compound	space group	case	theory	remark	result	observed
(11-20) rhombohedral SnCSi6 surface	R3m	11.3 Å thick film	DFT-PBEsol	-	electronic DOS in a window of about ±0.2 eV centered on the Fermi energy 0.280 states/eV per atom	-
trigonal W2MoN3	P3m1	-	DFT (r2SCAN)	-	electronic DOS in a window of about ±0.4 eV centered on the Fermi energy 0.639 states/eV per atom	-
La	-	(0001) film, about 12 Å thick, with Y for the outermost La	DFT-PBEsol	-	electronic DOS in a window of about ±0.2 eV centered on the Fermi energy 1.877 states/eV per atom	-
trigonal Ta2ZnS4	P-3m1	-	vdW-DF	doubtful	electronic DOS in a window of about ±0.4 eV centered on the Fermi energy 0.156 states/eV per atom	-
Sn3GeTe4Se4	-	two-dimensional crystal	DFT (r2SCAN)	-	electronic DOS in a window of about ±0.4 eV centered on the Fermi energy 0.364 states/eV per atom	-
CoRu	R-3m	(11-20) surface, 7.7 Å film	DFT (LDA)	doubtful: it includes the strain energy of another functional's geometry	specific surface energy 3.43 J/m^2	-
(100) tetragonal In5As4Sb surface	I-4m2	8.8 Å thick film	DFT (r2SCAN)	-	computed smallest valence-to-conduction band gap at the same k-point 0.998 eV	-
hexagonal TaNbN2	P-6m2	F substitutional on N (F(N)) (next to 6 Nb), F doping level: 25%	r²SCAN+SOC	-	electronic DOS in a window of about ±0.4 eV centered on the Fermi energy 0.338 states/eV per atom	-
(11-20) rhombohedral Al2PAs surface	R3m	17.7 Å thick film	revTPSS	-	computed VBM–CBM gap 0.99 eV	-
(11-20) trigonal MgZnO2 surface	P3m1	9.9 Å thick film	revPBE	-	CBM depth below vacuum 3.46 eV	-
monoclinic PtPdTe2S2	Pm	Cl substitutional on S (Cl(S)) (next to 2 Pd and 1 Pt), on 1 of 8 sublattice sites	rev-vdW-DF2	-	substitution energy -0.08 eV	-
trigonal TaNbN	P3m1	-	DFT-PBEsol	-	frequency of the lowest Γ-point optical mode (negative values denote imaginary frequencies) 134.7 cm-1	-
(11-20) rhombohedral BaCO3 surface	R3m	10.8 Å thick film	r²SCAN+rVV10	-	valence band maximum below the vacuum level 5.42 eV	-
hexagonal HfMoP	P-62m	-	DFT-PBE	-	mean atomic volume 15.8 Å3/atom	-
monoclinic ZrTiSe4	P2/m	two-dimensional crystal, 2 monolayers	PBE+D3(BJ)	-	average nearest-neighbor distance 2.587 angstrom; thickness between the outermost atoms 9.211 angstrom; average interlayer spacing 5.990 angstrom	-
(110) tetragonal NiCuAl2 surface	P4/mmm	4.1 Å thick film	DFT-PBE	-	workfunction 4.68 eV	-
tetragonal ZnCdS2	P-4m2	-	Stillinger-Weber (force field)	-	Debye temperature derived from elastic moduli 321.6 K	-
tetragonal Ni3Zn2Al	P4/mmm	neutral Ni monovacancy (V(Ni)) (14-fold site), 24-atom simulation cell	DFT (LDA)	-	electronic DOS in a window of about ±0.4 eV centered on the Fermi energy 0.468 states/eV per atom	-
cubic TiH2	-	-	DFT-PBEsol	-	E_f -0.59 eV per atom	formation enthalpy -140 kJ/mol
AlB2-type ZrB2	P6/mmm	neutral B interstitial (B(i)), 24-atom simulation cell	DFT (r2SCAN)	-	electronic DOS in a window of about ±0.4 eV centered on the Fermi energy 0.149 states/eV per atom	-
(11-20) trigonal AgAlS2 surface	P3m1	12.2 Å thick film	DFT-PBEsol	-	specific surface energy 0.43 J/m^2	-
(001) monoclinic KSbS2 surface	C2/c	8.9 Å thick film	HSE06@PBE	-	valence band maximum below the vacuum level 5.13 eV	-
(11-20) rhombohedral InAl4Sb5 surface	R3m	6.7 Å thick film	DFT (r2SCAN)	-	computed VBM–CBM gap 0.29 eV	-
ilmenite-type LiTaO3	R-3	neutral Li interstitial (Li(i)), 40-atom supercell, elemental reference states	SevenNet-l3i5 (machine-learned potential)	-	E_f -0.97 eV	-
(100) monoclinic FePd2Ni4 surface	C2/m	8.5 Å thick film	DFT (r2SCAN)	doubtful: it includes the strain energy of another functional's geometry	specific surface energy 1.92 J/m^2	-
tetragonal Te5Se3	I4/mmm	-	PET-OMAD-S (machine-learned potential)	-	mean atomic volume 27.4 Å3/atom	-
orthorhombic Ag2S	Cmcm	neutral S-on-Ag antisite defect (S(Ag)) (3-fold site), 24-atom supercell at -2.4% (001) epitaxial strain	DFT-PBEsol	-	computed largest eigenvalue gap in the neighborhood of the Fermi level 0.563 eV; computed gap between the highest occupied and lowest unoccupied levels 0.000 eV	undoped Ag2S (P21/c): band gap 1.0 eV (diffuse reflectance spectroscopy)
rhombohedral SbGaSe2Te	R3m	two-dimensional crystal, layer number N = 1	SevenNet-0 (machine-learned potential)	doubtful: it includes the strain energy of another functional's geometry	cleavage energy -0.14 J/m^2	-
TaIrS4	Pmn21	-	PET-OMat-S+D3(BJ) (machine-learned potential)	-	Hill shear modulus 29.79 GPa; VRH-averaged elastic modulus E 75.22 GPa	-
AlAs	Cmc21	neutral As vacancy, under -1% of biaxial strain in the (10-10) plane, 32-atom cell	DFT-PBEsol	-	total spin magnetic moment of the cell 0.944 Bohr magnetons; maximum site-projected spin moment 0.058 Bohr magnetons	-
spinel CdIn2O4	Fd-3m	neutral O monovacancy (V(O)), 28-atom simulation cell	DFT-PBE	-	average outward relaxation of the first-neighbor shell around the defect -0.068 angstrom; maximum atomic displacement in the host lattice 0.315 angstrom	-
(100) FeB-type ZrSi surface	-	13.9 Å thick film	AM05	doubtful: it includes the strain energy of another functional's geometry	specific surface energy 2.56 J/m^2	-